Calculated properties

Formula & Symmetry & Case & Method & Remark & Result & experiment \\
\hline
Ti2PtPdSi4 & Pm & at 10 GPa & GGA-PBEsol & - & density of states within about 0.2 eV of the Fermi level 0.404 states/eV per atom & - \\
AgCu5Al2 & R-3m & - & r²SCAN & - & density of states within about 0.2 eV of the Fermi level 0.256 states/eV per atom & - \\
YNbSe2Te2 & P-6m2 & at 2 GPa & r2SCAN+D3(BJ) & - & density of states within about 0.2 eV of the Fermi level 0.883 states/eV per atom & - \\
NiFe & R-3m & - & GGA-PBEsol & - & density of states within about 0.2 eV of the Fermi level 0.921 states/eV per atom; mean Fermi velocity 3.399 10⁵ m/s; spin polarisation near the Fermi level -61.78 %; largest spin moment on one atom 2.544 μB & NiFe (alloy, Fm-3m): ordered moment = 2.6 μB (for Fe, neutron diffuse scattering) \\
NbMn2Al & Fm-3m & on the lattice of VMn2Al & r²SCAN & - & density of states within about 0.2 eV of the Fermi level 0.623 states/eV per atom; mean Fermi velocity 2.752 10⁵ m/s; spin polarisation near the Fermi level -99.85 %; largest spin moment on one atom 1.284 μB & - \\
W3Nb2 & Fmmm & on the lattice of W3Mo2 & GGA-PBE & - & density of states within about 0.2 eV of the Fermi level 0.507 states/eV per atom & - \\
VTaCSi & R3m & - & GGA-PBEsol & - & density of states within about 0.2 eV of the Fermi level 0.893 states/eV per atom; mean Fermi velocity 3.496 10⁵ m/s & - \\
PdSnSb2 & R3m & - & LDA & - & density of states within about 0.2 eV of the Fermi level 0.408 states/eV per atom; mean Fermi velocity 7.153 10⁵ m/s & - \\
titanium disulfide & P-3m1 & - & GGA-PBEsol & doubtful & density of states within about 0.2 eV of the Fermi level 0.196 states/eV per atom & - \\
B2 AuZn & - & at 10 GPa & GGA-PBEsol & - & density of states within about 0.2 eV of the Fermi level 0.224 states/eV per atom; mean Fermi velocity 15.36 10⁵ m/s; melting point 1175 K & AuZn (Pm-3m) at ambient pressure: melting point = 760 °C \\
TiTaNbC3 & I4mm & - & MS2 & - & density of states within about 0.2 eV of the Fermi level 0.324 states/eV per atom & - \\
Fe5CoNi4 & C2/m & +4.5% shear strain between [010] and [001] & GGA-PBE & - & density of states within about 0.2 eV of the Fermi level 0.797 states/eV per atom; spin polarisation near the Fermi level -55.45 %; largest spin moment on one atom 2.636 μB; energy relative to the unstrained cell 9.112 meV/atom; shear stress 5.686 GPa & - \\
Ni4InGe & P-6m2 & - & BLYP & - & density of states within about 0.2 eV of the Fermi level 0.619 states/eV per atom & - \\
CaBAs & C2/m & -3.6% biaxial strain in the (001) plane & r2SCAN+D4 & - & density of states within about 0.2 eV of the Fermi level 0.605 states/eV per atom & - \\
CrTiN2 & P4/mmm & - & r²SCAN & - & density of states within about 0.2 eV of the Fermi level 0.308 states/eV per atom; mean Fermi velocity 5.968 10⁵ m/s; spin polarisation near the Fermi level -17.02 %; largest spin moment on one atom 2.670 μB & - \\
NbSnS2Se2 & - & two-dimensional crystal, on the lattice of VSnS2Se2 & WC & - & density of states within about 0.2 eV of the Fermi level 0.389 states/eV per atom & - \\
HfTiFe2H2 & Amm2 & - & GGA-PBEsol & - & density of states within about 0.2 eV of the Fermi level 0.772 states/eV per atom; spin polarisation near the Fermi level -14.77 %; largest spin moment on one atom 0.355 μB & - \\
ordered Sn0.125Ge0.875 & Cm & -1% biaxial strain in the (001) plane & GGA-PBEsol & - & density of states within about 0.2 eV of the Fermi level 0.032 states/eV per atom; energy relative to the unstrained cell 2.099 meV/atom; mean in-plane stress, positive in tension -1.285 GPa & - \\
Hf2Ti2NbN5 & R3m & +1% biaxial strain in the (0001) plane & GGA-PBE & - & density of states within about 0.2 eV of the Fermi level 0.375 states/eV per atom; energy relative to the unstrained cell 2.853 meV/atom; mean in-plane stress, positive in tension 4.391 GPa & - \\
WP2 & C2/m & - & PW91 & - & density of states within about 0.2 eV of the Fermi level 0.274 states/eV per atom & - \\
δ-niobium nitride & - & - & MS2 & - & density of states within about 0.2 eV of the Fermi level 0.475 states/eV per atom; mean Fermi velocity 8.451 10⁵ m/s & - \\
Hf2ZrTiN4 & Cm & +3% biaxial strain in the (001) plane & LDA & - & density of states within about 0.2 eV of the Fermi level 0.370 states/eV per atom; energy relative to the unstrained cell 33.15 meV/atom; mean in-plane stress, positive in tension 15.90 GPa & - \\
anti-CdI2-type tantalum hemicarbide & - & +2% biaxial strain in the (0001) plane & GGA-PBEsol & - & density of states within about 0.2 eV of the Fermi level 0.252 states/eV per atom; mean Fermi velocity 4.228 10⁵ m/s; energy relative to the unstrained cell 18.35 meV/atom; mean in-plane stress, positive in tension 10.73 GPa & - \\
VSnSe4 & - & sheet, +1% uniaxial strain in its plane, at right angles to a shortest lattice vector, other dimensions held & GGA-PBEsol & - & density of states within about 0.2 eV of the Fermi level 0.469 states/eV per atom; energy relative to the unstrained cell 0.673 meV/atom; uniaxial stress, positive in tension 0.671 N/m & - \\
NaMoO2 & R-3m & +2.4% biaxial strain in the (0001) plane, other dimensions held & GGA-PBE & - & density of states within about 0.2 eV of the Fermi level 0.323 states/eV per atom; mean Fermi velocity 5.699 10⁵ m/s; energy relative to the unstrained cell 14.21 meV/atom; mean in-plane stress, positive in tension 8.357 GPa & - \\
Ti4Si3Ge & P2/m & +1.2% biaxial strain in the (001) plane & GGA-PBEsol & - & density of states within about 0.2 eV of the Fermi level 0.516 states/eV per atom; energy relative to the unstrained cell 1.882 meV/atom; mean in-plane stress, positive in tension 2.079 GPa & - \\
Ta2Zr3C5 & P-6m2 & - & GGA-PBEsol & - & density of states within about 0.2 eV of the Fermi level 0.551 states/eV per atom & - \\
ThFe2 & Fd-3m & - & r²SCAN & - & density of states within about 0.2 eV of the Fermi level 1.164 states/eV per atom; spin polarisation near the Fermi level -28.41 %; largest spin moment on one atom 2.539 μB & - \\
HfPtP2Cl2 & P2/m & - & r²SCAN & - & density of states within about 0.2 eV of the Fermi level 0.236 states/eV per atom & - \\
Ag2CuSn & Pmn2_1 & at 15 GPa & SCAN & - & density of states within about 0.2 eV of the Fermi level 0.217 states/eV per atom & - \\
silver & I4/mmm & - & RPBE & - & density of states within about 0.2 eV of the Fermi level 0.276 states/eV per atom; mean Fermi velocity 14.16 10⁵ m/s & - \\
Ga2CO & P3m1 & - & GGA-PBE & - & density of states within about 0.2 eV of the Fermi level 0.130 states/eV per atom & - \\